beryllium acetylide (P42/mnm) by rev-vdW-DF2 → average volume per atom 9.5 Å^3/atom
CrB-type tungsten monoboride, ε_[010] = +2.4%, uniaxial by r²SCAN-L → average volume per atom 10.5 Å^3/atom [observed: unstrained WB (I41/amd): volume 10.27 Å³/atom (diffraction)]
InCu2 (Cmcm), +1.5% (001) biaxial strain by r²SCAN+D3(BJ)-ATM → average volume per atom 15.0 Å^3/atom
ZnMoBa2N (P4/mmm) by HISS → calculated VBM–CBM gap 0.00 eV
CdHgS2 (Cm) by GGA-PBEsol → minimum optical phonon frequency ω_min at the Γ point (imaginary modes negative) 25.01 cm^-1
TaCsOBrCl3 (P1) by PET-OMAD-S (machine-learned potential) (remark: without LO-TO splitting) → highest-frequency Γ mode without LO–TO splitting 512 cm^-1
ScCdSe2 (R-3m) by r²SCAN → electronic DOS in a window of about ±0.2 eV centered on the Fermi energy 0.665 states/eV per atom, mean carrier speed at the Fermi energy 3.102 10⁵ m/s, direction-averaged Drude plasma frequency 3.131 eV, Drude plasma frequency for light polarized in the basal plane 2.438 eV, free-carrier plasma energy in the c direction 4.185 eV, directionally averaged resistivity–mean free path product 18.58 10⁻¹⁶ Ω m²
SnHg2SiP4 (I-4) by r²SCAN → effective mass of electrons 0.07 m_e
Cu2Ga2TeS3 (C2) by HSE → average bond length from S to its 4 closest atoms 2.333 Å, average bond length from Te to its 4 closest atoms 2.571 Å
AgIn3As2Te2 (P-4m2) by B3PW91 → calculated lowest direct bandgap 0.604 eV
cubic antiperovskite Sr3GeO (Pm-3m) by r²SCAN0 → calculated VBM–CBM gap 1.00 eV
NaK2H2F (Cm), +2.4% (001) biaxial strain by r²SCAN → distance from K to its farthest first-shell neighbor 2.879 Å, strain component in the direction normal to (001) -1.076 %